Calculated properties

Crystal, Space group, Case, Theory, Cell volume per atom [Å^3/atom], measured
Mn2SiTeF6, "Fdd2, No. 43", -, r2SCAN+U, 17.1, -
Ba5Pb2Te4, "R-3m, No. 166", -, optB86b-vdW, 41.3, -
Ba2Sc2Se5, "C2/m, No. 12", -, r2SCAN meta-GGA, 28.7, -
LaMn2Al2, "I4/mmm, No. 139", -, r2SCAN meta-GGA, 21.1, -
FeScGeSe5, "Cm, No. 8", -, r2SCAN+rVV10, 26.1, -
NiScSe, "P-3m1, No. 164", -, r2SCAN+rVV10, 20.6, -
CaCl2F8, "C2/m, No. 12", -, r2SCAN meta-GGA, 15.8, -
Ga3SbTe3, R3m, -, r2SCAN+rVV10, 30.1, -
VPd2Cu, "Pmmm, No. 47", -, r2SCAN meta-GGA, 13.8, -
AgSiTe2, "P4/nmm, No. 129", -, r2SCAN+rVV10, 24.2, -
DyAlBr6, "P312, No. 149", -, r2SCAN+rVV10, 30.8, -
V2AlAs3, "Amm2, No. 38", -, r2SCAN+rVV10, 18.5, -
TeSO, "P21, No. 4", -, r2SCAN+rVV10, 23.4, -
La2Zn2BN3, Pmma, -, r2SCAN meta-GGA, 16.2, -
Cu6Sn, "P3, No. 143", -, r2SCAN meta-GGA, 14.7, -
Fe(SCN)2, C2/m, -, r2SCAN+rVV10, 14.2, -
In2Sn, "I4/mmm, No. 139", treated as non-magnetic, r2SCAN meta-GGA, 26.7, -
Ta2SiO7, C2, -, r2SCAN+rVV10, 12.3, -
Sc2WN4, "P21/c, No. 14", -, r2SCAN meta-GGA, 11.1, -
WOSe, "P3m1, No. 156", -, r2SCAN+rVV10, 16.4, -
LiMgVO4, "Cmcm, No. 63", -, r2SCAN meta-GGA, 10.7, "volume 10.80 Å³/atom (293 K, diffraction)"
NiN2O2F4, "Pnnm, No. 58", -, r2SCAN+rVV10, 11.3, -
Pb2MgIrO6, "C2/m, No. 12", -, r2SCAN meta-GGA, 12.5, -
Fe16Al4Ge3O32, P1, -, HSE06 hybrid DFT, 10.4, -
kesterite Cu2ZnGeS4, "I-4, No. 82", -, r2SCAN meta-GGA, 18.5, -
Mo2O3, "Pbcn, No. 60", -, r2SCANh, 10.6, -
Y2IrSe5, "C2, No. 5", -, r2SCAN+rVV10, 22.2, -
ordered Sn0.375Ge0.625, "P21/m, No. 11", -, r2SCAN meta-GGA, 27.3, -
MgCoGe, "Pnma, No. 62", -, r2SCAN meta-GGA, 14.8, -
K2Ba2OTe2, "I4/mmm, No. 139", -, r2SCAN meta-GGA, 36.4, -
BaSb2, P21/m, -, r2SCAN+rVV10, 35.4, -
Cs4Os2O3Br9, "I4/mmm, No. 139", -, r2SCAN+rVV10, 31.9, -